Calculated properties

| Compound | Space group | System | lab value | Theory | Remark | Result |
|---|---|---|---|---|---|---|
| tetragonal HfNb2N3 | I4/mmm | - | - | LDA | - | cell volume per atom 10.6 Å³/atom |
| rock-salt NaF | Fm-3m | - | band gap = 11.9 eV | GGA-PBE | - | calculated direct band gap 6.118 eV |
| tetragonal NaZnGe | P4/nmm | - | - | GGA-PBEsol | - | elastic stiffness c44 22.55 GPa; direction-averaged ω_p 4.965 eV; Drude ħω_p (ab-plane component) 5.806 eV; bare c-axis plasma frequency ω_p,c 2.554 eV; mean ρ_0 × λ over crystal directions 16.81 10⁻¹⁶ Ω m²; in-plane ρ_0 × λ (⊥ c) 12.70 10⁻¹⁶ Ω m² |
| L10 NbIr | - | - | - | GGA-PBE | - | density of electronic states g(E) within roughly 0.2 eV on either side of the Fermi level 0.827 states/eV per atom; average Fermi velocity 6.149 10⁵ m/s |
| cubic GeCoSi | F-43m | - | - | GGA-PBEsol | - | cell volume per atom 13.5 Å³/atom |
| tetragonal TiCd | P4/nmm | biaxial ε_∥ = +2%, (001) plane | - | GGA-PBEsol | doubtful | strain energy 6.522 meV/atom |
| orthorhombic W2IrCu | Pmm2 | - | - | r²SCAN+D3(BJ)-ATM | - | formation energy per atom 0.03 eV/atom |
| AlB2-type MgB2 | - | - | plasma energy = 6.3 eV (in the basal plane, 295 K, ellipsometry and reflectivity), plasma energy = 6.3 eV (roughly, along c, from the spectral weight below 1.7 eV, at room temperature, by ellipsometry and reflectivity, on a single crystal) | GGA-PBE | - | density of electronic states g(E) within roughly 0.2 eV on either side of the Fermi level 0.235 states/eV per atom; average Fermi velocity 8.340 10⁵ m/s; direction-averaged ω_p 7.027 eV; Drude ħω_p (ab-plane component) 7.141 eV; bare c-axis plasma frequency ω_p,c 6.795 eV; mean ρ_0 × λ over crystal directions 9.117 10⁻¹⁶ Ω m² |
| GaAlSb2 | P-4m2 | - | - | GGA-PBEsol | - | K_0 53 GPa |
| rock-salt HfN | Fm-3m | - | - | GGA-PBEsol | without LO-TO splitting | highest optical phonon frequency at Γ 503 cm-1 |
| anti-CdI2-type Ag2F | - | +2% uniaxial deformation along [1-100], cell otherwise fixed | unstrained Ag2F (P-3m1): resistivity = 90.9 μΩ cm (in the basal plane, 295 K, conductivity, along metallic layers) | GGA-PBEsol | - | electron-phonon resistivity at 300 K 16.5 micro-ohm cm |
| cubic ZrC | - | - | - | r²SCAN | - | dimensionless electron–phonon coupling λ_el-ph 0.192; electron mean free path at 300 K 21.09 nm |
| trigonal TiMoN | P3m1 | - | - | r²SCAN | - | formation energy per atom -0.94 eV/atom |
| ε-TiH2 | I4/mmm | - | - | GGA-PBEsol | - | elastic stiffness c33 169.5 GPa; elastic stiffness c44 21.25 GPa; Poisson's ratio (Voigt–Reuss–Hill average) 0.419; longitudinal wave velocity of the polycrystalline aggregate 6.828 km/s; aggregate shear-wave velocity V_S 2.550 km/s; Debye characteristic temperature from elastic data 451.4 K |
| alpha-Hf | - | - | resistivity = 32 μΩ cm (hexagonal, single crystal, in the basal plane, 273 K), electron–phonon coupling constant = 0.34 (empirical, from tunnelling, Tc and specific heat) | GGA-PBEsol | doubtful | phonon-limited in-plane resistivity ρ_ab at 300 K 30.70 micro-ohm cm; dimensionless electron–phonon coupling λ_el-ph 0.412 |
| rhombohedral InAlO3 | R3m | biaxial ε_∥ = +1.2%, (0001) plane | - | GGA-PBE | - | calculated band gap E_g 1.90 eV |